First-principles data

Calculations on KTlS in P3m1 with N12 yield a calculated band gap of 1.63 eV.
When LaInO3 (Pnma) is measured, the volume is 13.97 Å³/atom (295 K, diffraction). With vdW-DF3-opt1, we obtain for LaInO3 in P63/mmc a volume of 15.6 Å³ per atom.
Calculations on MoZn3Ga3 in #166 with PET-MAD-S 1.6 (machine-learned potential) (remark: without LO-TO splitting) yield a top optical phonon of 268 cm⁻¹.
Calculations on Ti2Ge5C7 in #160 (+2.4% biaxial strain parallel to (0001)) with PET-OMat-S (machine-learned potential) yield a volume of 13.0 Å³ per atom.
With hybrid DFT (HSE06), we obtain for BeZn2Ge3As6 in C2 an energy of formation of -0.22 eV per atom.
Calculations on Cd5OSe4 in #119 (with the lattice vectors of Cd5OS4) with DFT-PBEsol yield a calculated smallest direct gap of 0.372 eV.
With DFT (LDA), we obtain for PbBe4SSe4 in #119 (remark: doubtful: it includes the strain energy of another functional's geometry) an energy of formation of -0.67 eV per atom.
Calculations on AuGaSSe in #160 (with the lattice vectors of InGaSSe) with r²SCAN+D3(BJ) (remark: without LO-TO splitting) yield a top optical phonon of 294 cm⁻¹.
With DFT-PBEsol, we obtain for In2AlBi3 in Cm a density of 8.775 g/cm³, a mean distance to the nearest neighbour of 2.974 Å, a lattice constant a of 6.476 Å, a lattice constant b of 5.998 Å, a lattice constant c of 8.818 Å and a β of the conventional cell of 102.5 °.
With DFT (r2SCAN), we obtain for K3PbSe3 in C2/m a mean distance from Pb to its 4 nearest neighbours of 2.689 Å.
With DFT (LDA), we obtain for CSi2Ge3 in #44 (remark: doubtful: it includes the strain energy of another functional's geometry) an energy of formation of 0.31 eV per atom.
Calculations on RhPt2Zn in #65 ((001) biaxial strain, ε_∥ = -4.5%, ε_⊥ = 0) with DFT (LDA) (remark: without LO-TO splitting) yield a top optical phonon of 304 cm⁻¹.